Task: estimate the HSEsol result for HgCaSr4 (P4/mmm).
Answer: volume per atom 44.3 A^3/atom

Q: What does r2SCAN give for Cu5NiRu2 (C2/m) (P = 20 GPa)?
A: The volume per atom is 11.2 A^3/atom.

Q: What does MACE-MPA-0 (machine-learned potential) give for SiO2 (P6_322) (uniaxial strain ε = -3% along [1-100])?
A: The volume per atom is 15.4 A^3/atom.
As measured, unstrained SiO2 (P3221) has a volume of 12.58 Å³/atom (298 K, diffraction).

Q: What does r²SCAN+rVV10 give for Pb3GeSe4 (Pm) (ordered P1 structure)?
A: The volume per atom is 29.9 A^3/atom.

Q: What does PET-OMat-S (machine-learned potential) give for Co7Ge (Fm-3m)?
A: The volume per atom is 11.1 A^3/atom.

Q: What does PET-MAD-S 1.6 (machine-learned potential) give for Sn5STe4 (Imm2) (-1.5% (100) biaxial strain)?
A: The volume per atom is 31.0 A^3/atom.

Task: estimate the PBEsol result for Al3CuNiPdZr3 (P-6).
Answer: volume per atom 16.4 A^3/atom

Task: estimate the PET-OMAD-S (machine-learned potential) result for La5Se4S (I4/mmm).
Answer: volume per atom 26.7 A^3/atom

Q: What does PBEsol give for Pd8In2SnPbSb4 (Cmmm)?
A: The volume per atom is 20.0 A^3/atom.

Q: What does SCAN+rVV10 give for Cu2B2S2TeSe (C2)?
A: The volume per atom is 16.2 A^3/atom.

Task: estimate the CHGNet 0.3.0 (machine-learned potential) result for Sb2RuFeO6 (Cm) (remark: doubtful: it relaxed to a cell whose proportions differ from the given one's by over 8%).
Answer: volume per atom 14.6 A^3/atom

Q: What does MACE-MPA-0 (machine-learned potential) give for Y2BiC2 (I4/mmm)?
A: The volume per atom is 20.7 A^3/atom.